- Ti$_{2}$ZrO$_{6}$ (Cm), at 7.5 GPa: CHGNet 0.3.0 (machine-learned potential) cell volume per atom 11.4 Å³ per atom
- Zr4AlAsN2 (P-6m2): MS-B86bl cell volume per atom 16.2 Å³ per atom
- SnAgNaMgS$_{4}$ (I$\bar{4}$), +2.4% uniaxial strain along [001]: PET-OMat-S (machine-learned potential) cell volume per atom 25.6 Å³ per atom
- Sc3In3GaN7 (R3m): PET-OMat-S (machine-learned potential) cell volume per atom 11.9 Å³ per atom
- ordered Mg$_{0.25}$Hg$_{0.5}$Zn$_{0.25}$Te (P$\bar{4}$m2): MS-B86bl cell volume per atom 33.5 Å³ per atom
- cuprite (Cu$_{2}$O), +1% biaxial strain in the (110) plane: rigid-ion Morse (force field) cell volume per atom 13.0 Å³ per atom [experiment: unstrained Cu2O (Pn-3m): volume = 12.96 Å³/atom (diffraction)]
- SbTe5 (P2/m), +1% biaxial strain in the (001) plane: GGA-PBEsol cell volume per atom 31.4 Å³ per atom
- CsMgZn3Bi3 (Pmm2): GGA-PBEsol cell volume per atom 29.6 Å³ per atom